First-principles data

With MACE-MPA-0 (machine-learned potential), we obtain for monoclinic SnGe5Se5Te (P2/m, monoclinic) a volume of 24.2 Å³/atom.
Calculations on tetragonal Ti3Zn (I4/mmm, tetragonal) with r2SCAN yield a volume of 16.1 Å³/atom.
Experiment gives BaF2 (Fm-3m) at ambient pressure a volume of 19.86 Å³/atom (diffraction). With r2SCAN, we obtain for Ni2In-type BaF2 (at 8 GPa) a volume of 15.2 Å³/atom.
Calculations on Ruddlesden–Popper Sr3V2O7 (I4/mmm) (at 4.5 GPa) with PBEsol (remark: doubtful) yield a volume of 11.8 Å³/atom.
With r2SCAN, we obtain for CdIn2SiO6 (R3) (+3% uniaxial strain along [0001]) a volume of 11.4 Å³/atom.
In experiments on unstrained Ta2O5 (Pmmm), the volume is 12.73 Å³/atom (diffraction). With r2SCAN, we obtain for B-Ta2O5 (C2/c) (+1.5% uniaxial strain along [100]) a volume of 12.1 Å³/atom.
Calculations on tetragonal PbZn4S5 (I4/mmm, tetragonal) with PBEsol yield a volume of 18.1 Å³/atom.
With rVV10, we obtain for Ge2H6Zn (P21/c) a volume of 13.7 Å³/atom.
With r2SCAN, we obtain for NaSnF2Br (P21/m) a volume of 20.5 Å³/atom.
With r2SCAN, we obtain for rhombohedral Sc4CdCu2Zn (R-3m, rhombohedral) a volume of 18.6 Å³/atom.
With r2SCAN, we obtain for tetragonal RuIn3 (P42/mnm, tetragonal) a volume of 22.6 Å³/atom.
Calculations on cubic SrCaFeSnO6 (F-43m, cubic) with BEEF-vdW yield a volume of 12.7 Å³/atom.
Calculations on orthorhombic LaTeO (Cmce, orthorhombic) (+0.5% biaxial strain in the (001) plane) with r2SCAN yield a volume of 23.9 Å³/atom.
In experiments on C12H12N2Te2 (P-1) at ambient pressure, the volume is 11.63 Å³/atom (93 K, diffraction). Calculations on triclinic C12H12N2Te2 (P-1, triclinic) (at 2 GPa) with rVV10 yield a volume of 10.1 Å³/atom.
Calculations on tetragonal Ru5Sn2Si (I4/mmm, tetragonal) with PET-OMat-S (machine-learned potential) (remark: doubtful: it relaxed to a cell whose proportions differ from the given one's by over 8%) yield a volume of 15.2 Å³/atom.
With r2SCAN, we obtain for orthorhombic Pd5Ag2Cu2Sn3 (Imm2, orthorhombic) a volume of 16.3 Å³/atom.